Computed values

According to PBE0, α-LiZnPO$_{4}$ has a calculated band gap of 7.02 eV.
According to LC-ωPBE, PrScO$_{3}$ (Pnma, No. 62) (at the r2SCAN geometry) (remark: 4f levels left out) has a calculated least direct gap of 11.64 eV. Experimentally, PrScO3 (Pnma) has a band gap of 4.74 eV.
According to CAM-B3LYP, Cs3Bi2Br9 (P-3m1) (on the r2SCAN+rVV10 structure) has a calculated least direct gap of 5.62 eV. In the lab, it shows an optical gap of 2.58 eV (layered vacancy-ordered triple perovskite, powder, 300 K, diffuse reflectance).
At the revPBE+D3 level, Ca$_{2}$N (R$\bar{3}$m, No. 166) shows an isotropic shear modulus of 17.6 GPa, an isotropic Young's modulus of 45.8 GPa, an isotropic Poisson's ratio of 0.298, an elastic constant C11 of 104 GPa, an elastic constant C12 of 27.7 GPa and an elastic constant C13 of 6.9 GPa.
According to rev-vdW-DF2, NiSO4·H2O (C2/c) (remark: in its own antiferromagnetic order) has a net moment of 0.00 μB per atom.
At the r²SCAN level, La2S3 (Pnma) shows a longitudinal speed of sound of 4.94 km/s, a transverse speed of sound of 2.65 km/s and a Debye temperature of 300 K. Measurements on it find a Debye temperature of 317 K (α).
According to RPA, WOF$_{4}$ (P$\bar{1}$, No. 2) (r2SCAN+rVV10 optimized structure) has an energy of formation of -2.55 eV per atom. Experimentally, WOF4 (C2/m) has a formation enthalpy of -1407 kJ/mol (298 K).
According to G₀W₀@PBE, olivine-type Cd$_{2}$GeO$_{4}$ (at the r2SCAN geometry) has a calculated least direct gap of 2.92 eV.
According to r²SCAN0, spinel ZnGa2O4 (Fd-3m) has a highest phonon at Γ with LO-TO splitting of 746 cm⁻¹.
At the PBE+D3 level, C15 ZrZn$_{2}$ (Fd$\bar{3}$m, No. 227) shows an energy of formation of -0.33 eV per atom. Measurements on it find a formation enthalpy of -148 kJ/mol (298 K).
At the RPBE level, hP12-WB$_{2}$ shows an energy of formation of -0.33 eV per atom.
According to HISS, RbCu$_{2}$VS$_{4}$ (Ama2, No. 40) (at the r2SCAN geometry) has a calculated band gap of 2.49 eV. Measurements on RbCu2VS4 (Ama2) find a band gap of 1.45 eV (optical measurement).
According to B3LYP, hexagonal HoMnO$_{3}$ (P6$_{3}$cm, No. 185) (remark: 4f moments left out) has a net moment of 0.27 μB per atom.
At the PBE0 level, scheelite LiGdF$_{4}$ shows an isotropic shear modulus of 33.2 GPa, an isotropic Young's modulus of 87.6 GPa, an isotropic Poisson's ratio of 0.319, an elastic constant C11 of 115 GPa, an elastic constant C12 of 53.1 GPa and an elastic constant C13 of 61.0 GPa.
At the HSE06+D3 level, ScAu$_{2}$ (I4/mmm, No. 139) shows an energy of formation of -0.90 eV per atom. Measurements on it find a formation enthalpy of -250.2 kJ/mol (high-temperature direct synthesis calorimetry).
According to QSGW with the vertex, wurtzite BeO (at the r2SCAN geometry) has a calculated least direct gap of 11.61 eV. When it is measured, the band gap is 10.6 eV.